Calculated properties

With SevenNet-0 (machine-learned potential), we obtain for CeGa2 in P6/mmm a V/N of 22.5 A^3/atom.
With DFT (PBE), we obtain for La3RuAl2O9 in P4/mmm (remark: doubtful) a net magnetization of 0.02 μB per atom.
With DFT (PBEsol), we obtain for TiCrN2 in R-3m (under an applied pressure of 6 GPa) a calculated energy gap of 0.00 eV.
With TPSS, we obtain for PtAg in Pm-3m (remark: doubtful) an average DOS within approximately ±0.2 eV of the Fermi level of 0.857 states/eV per atom.
With DFT (PBE), we obtain for SrPd2As2 in I4/mmm (constrained to the SrFe2As2 lattice) an average DOS within approximately ±0.2 eV of the Fermi level of 0.811 states/eV per atom, a ħω_p (directional average) of 4.675 eV, an ab-plane unscreened plasma frequency of 3.658 eV, a c-axis Drude plasma frequency of 6.229 eV, a directionally averaged resistivity–mean free path product of 11.12 10⁻¹⁶ Ω m² and a ρλ perpendicular to the c-axis of 15.83 10⁻¹⁶ Ω m².
Calculations on SnSi2CGe2 in P3m1 (-1% biaxial strain in the (0001) plane) with r²SCAN+SOC yield a strain energy per atom of 2.837 meV per atom and a direction-averaged in-plane stress σ_ip (positive for tension) of -2.377 GPa.
With PET-OMAD-S (machine-learned potential), we obtain for Pb5C3Ge2 in R3m a C44 of 12.77 GPa.
As measured, unstrained AgSnF6 (P-1) has a volume of 14.73 Å³/atom (diffraction). Calculations on AgSnF6 in P-1 (+3% equibiaxial strain in (001)) with SevenNet-l3i5 (machine-learned potential) (remark: doubtful: it relaxed to a cell whose proportions differ from the given one's by over 8%) yield a V/N of 17.0 A^3/atom.
With DFT (PBEsol), we obtain for Cr2O2Se in I41md (at 4.5 GPa) a V/N of 12.7 A^3/atom.
Calculations on ZnAl2O4 spinel in Fd-3m with revPBE yield a calculated energy gap of 3.90 eV.
With r²SCAN+rVV10, we obtain for Fe2Ta4S5Se5 in Cm (spin polarization neglected) an average DOS within approximately ±0.4 eV of the Fermi level of 0.376 states/eV per atom.
In the lab, unstrained In0.5Ga0.5P (CuPt-ordered, R3m) shows a band gap of 1.85 eV (298 K, ordered alloy, smallest gap observed). With GLLB-SC, we obtain for CuPt-ordered In0.5Ga0.5P (+2% equibiaxial strain in (0001)) a calculated lowest direct band-gap energy E_dir of 1.063 eV.
With DFT (PBEsol), we obtain for ordered Sn0.125Si0.875 in P-43m a ρ of 3.031 g/cc, a ⟨d_NN⟩ of 2.395 angstrom, an a-axis length of 5.569 angstrom and an average nearest-neighbor distance at the 4-coordinate Sn site of 2.526 angstrom.
Calculations on zinc metasilicate in C2/m (uniaxial [010] strain of +3%) with DFT (LDA) (remark: doubtful) yield a m_h* (harmonic average over directions) of 1.786 m0.
With rSCAN, we obtain for CoAg in P-6m2 an average DOS within approximately ±0.2 eV of the Fermi level of 0.504 states/eV per atom, a Fermi-surface average of v_F of 5.520 10⁵ m/s, a spin polarisation in the vicinity of the Fermi level of -47.70 % and a largest local magnetic moment (spin contribution) of 2.034 Bohr magnetons.
With DFT (PBE), we obtain for Ga5AlN6 in Cm (+3% equibiaxial strain in (100)) a CBM effective mass of 0.16 m0.